Co3Fe4(PO4)6 (P-1): theory against experiment

Volume. Calculations give 11.07 Å³/atom with r2SCAN+U. Experiment gives 11.00 Å³/atom (diffraction).